crystal & symmetry & system & functional & remark & result & experiment \\
\hline
MgAl4 & #2 & - & DFT-PBEsol & - & lattice constant a 2.898 Å; lattice constant b 5.023 Å; lattice constant c 6.486 Å & - \\
Cs2LiLuCl6 & Fm-3m & Ce substituting for Lu, 1 in 4 & DFT-PBE & - & lattice constant a 10.61 Å; mean distance from the doped site to its 6 nearest neighbours 2.750 Å; change in volume per atom 1.856 % & - \\
BaAl4 & #139 & - & DFT-PBEsol & - & lattice constant a 4.519 Å; lattice constant c 11.22 Å; density 3.554 g/cm³; mean distance to the nearest neighbour 2.834 Å; shortest distance between two atoms 2.656 Å & a = 4.566 Å (BaAl4 type), density 3.54 g/cm³ (X-ray density) \\
ScSbSeTe2 & - & Sn_Sb center in a sheet, 1 of 7 replaced & DFT-r2SCAN & - & lattice constant a 4.121 Å; height between the outermost atoms 7.100 Å; mean distance from the doped site to its 3 nearest neighbours 2.940 Å; change in area per atom -1.217 % & - \\
Zn3CdCl8 & R-3m & - & r²SCAN+D3(BJ) & - & lattice constant a 7.236 Å; lattice constant c 17.39 Å; density 3.741 g/cm³; mean distance to the nearest neighbour 2.479 Å; mean spacing of the layers 5.796 Å & - \\
Ga5AlP6 & #156 & In_Ga center (site 3 of 5), 1 of 15 replaced & DFT-PBEsol & - & lattice constant a 3.852 Å; lattice constant c 19.05 Å; mean distance from the doped site to its 4 nearest neighbours 2.507 Å; change in volume per atom 1.343 % & - \\
Ge4SSe3 & - & sheet & DFT-PBEsol & - & lattice constant a 3.900 Å; lattice constant b 8.040 Å; mean distance to the nearest neighbour 2.476 Å; height between the outermost atoms 2.691 Å; mean distance from Se to its 3 nearest neighbours 2.612 Å & - \\
SnSiGe2 & R3m & - & DFT-PBE & - & lattice constant a 4.177 Å; lattice constant c 20.52 Å; density 4.693 g/cm³; mean distance to the nearest neighbour 2.494 Å; shortest distance between two atoms other than H 2.422 Å & - \\
ferroelectric LiTaO3 & R3c & - & DFT-r2SCAN & - & lattice constant a 5.137 Å; lattice constant c 13.82 Å; density 7.441 g/cm³; mean distance to the nearest neighbour 1.941 Å; mean distance from Ta to its 6 nearest neighbours 1.994 Å & a = 5.154, c = 13.784 Å (rhombohedral R3c), density 7450 kg/m³ (single crystal, trigonal 3m) \\
tetragonal ZrOS & P4/nmm & - & DFT-PBE & - & lattice constant a 3.610 Å; lattice constant c 6.392 Å & - \\
GeSi3 & #42 & As_Ge center, 1 of 8 replaced & DFT-PBEsol & - & lattice constant a 3.871 Å; lattice constant b 9.486 Å; lattice constant c 9.568 Å; mean distance from the doped site to its 4 nearest neighbours 2.441 Å; change in volume per atom 0.051 % & - \\
SnSi3 & R3m & - & DFT-PBEsol & - & lattice constant a 4.034 Å; lattice constant c 19.86 Å & - \\
2H-SiC & - & Sb_Si center, 1 of 18 replaced & DFT-PBEsol & - & lattice constant a 3.111 Å; lattice constant c 5.076 Å; mean distance from the doped site to its 4 nearest neighbours 2.092 Å; change in volume per atom 2.697 % & - \\
Al6Te2SSe3 & - & Sb_Se center (site 2 of 2) in a sheet, 1 of 9 replaced & DFT-PBEsol & - & lattice constant a 6.648 Å; height between the outermost atoms 5.178 Å; mean distance from the doped site to its 3 nearest neighbours 2.607 Å; change in area per atom 1.840 % & - \\
ScBiFe2O6 & #146 & - & DFT-PBE & not the ground state & lattice constant a 5.445 Å; lattice constant c 14.37 Å & - \\
Al2PCl2Br & #10 & Zr_Al center (next to 2 Br, 1 Cl and 1 P), 1 of 8 replaced & PBE+D3(BJ) & - & lattice constant a 6.932 Å; lattice constant b 3.776 Å; lattice constant c 12.52 Å; mean distance from the doped site to its 4 nearest neighbours 2.553 Å; change in volume per atom 1.359 % & - \\
TiWPd2Si4 & #123 & - & DFT-PBEsol & - & lattice constant a 4.143 Å; lattice constant c 6.440 Å & - \\
HfMoN2 & #187 & - & DFT-PBEsol & - & lattice constant a 2.975 Å; lattice constant c 5.498 Å; density 11.92 g/cm³; mean distance to the nearest neighbour 2.179 Å; shortest distance between two atoms 2.158 Å & - \\
CoPtAl2 & #26 & - & DFT-PBEsol & - & lattice constant a 4.044 Å; lattice constant b 5.165 Å; lattice constant c 5.185 Å; density 9.444 g/cm³; mean distance to the nearest neighbour 2.442 Å; shortest distance between two atoms 2.364 Å & - \\
β-K2SO4-type Ba2SiO4 & - & - & DFT-PBEsol & - & lattice constant a 7.488 Å; lattice constant b 5.768 Å; lattice constant c 10.22 Å & a = 7.507, b = 5.811, c = 10.22 Å (powder XRD, on the paper's own axes) \\
Y2Ru3Ni & #166 & - & DFT-PBEsol & - & lattice constant a 5.180 Å; lattice constant c 12.85 Å & - \\
Pb4SnTe5 & C2/m & - & DFT-PBEsol & - & lattice constant a 15.04 Å; lattice constant b 4.533 Å; lattice constant c 11.11 Å & - \\
HfTiO4 & #47 & - & DFT-PBE & - & lattice constant a 3.113 Å; lattice constant b 6.709 Å; lattice constant c 6.747 Å; density 6.843 g/cm³; mean distance to the nearest neighbour 2.015 Å; mean distance from Hf to its 6 nearest neighbours 2.065 Å & HfTiO4 (Pbcn): density 7.21 g/cm³ \\
Ga5As3Sb2 & #8 & Sn_As center (site 1 of 3), 1 of 9 replaced & DFT-PBEsol & - & lattice constant a 7.233 Å; lattice constant b 4.179 Å; lattice constant c 17.12 Å; mean distance from the doped site to its 4 nearest neighbours 2.598 Å; change in volume per atom 1.252 % & - \\
ScIn2GaO6 & #146 & Sn_In center (site 2 of 2), 1 of 8 replaced & DFT-PBE & - & lattice constant a 5.409 Å; lattice constant c 14.38 Å; mean distance from the doped site to its 6 nearest neighbours 2.181 Å; change in volume per atom 0.706 % & - \\
HfC & I4/mmm & N substituting for C, under +0.5% of biaxial strain in the (001) plane, 1 in 16 & DFT-PBEsol & - & lattice constant a 3.272 Å; lattice constant c 4.588 Å; mean distance from the doped site to its 6 nearest neighbours 2.312 Å; change in volume per atom -0.178 % & - \\
cubic BaCl2 & #225 & - & DFT-PBEsol & - & lattice constant a 7.223 Å; density 3.670 g/cm³; mean distance to the nearest neighbour 3.128 Å; mean distance from Ba to its 8 nearest neighbours 3.128 Å & a = 7.34 Å (fluorite); BaCl2 (Pnma): density 3.82 g/cm³ \\
SiGe & #156 & Al_Si center, 1 of 18 replaced & DFT-PBE & - & lattice constant a 3.960 Å; lattice constant c 6.533 Å; mean distance from the doped site to its 4 nearest neighbours 2.471 Å; change in volume per atom 0.539 % & - \\
Sc3InN4 & #139 & - & DFT-PBEsol & - & lattice constant a 4.516 Å; lattice constant c 9.069 Å & - \\
pyrite-type RuS2 & - & - & DFT-r2SCAN & - & lattice constant a 5.633 Å & a = 5.6 Å (pyrite, 298 K, X-ray diffraction) \\
chalcopyrite BeSiN2 & #122 & - & DFT-PBEsol & - & lattice constant a 4.052 Å; lattice constant c 8.130 Å & - \\
Ga3N2P & #186 & - & DFT-PBEsol & - & lattice constant a 3.384 Å; lattice constant c 16.93 Å & - \\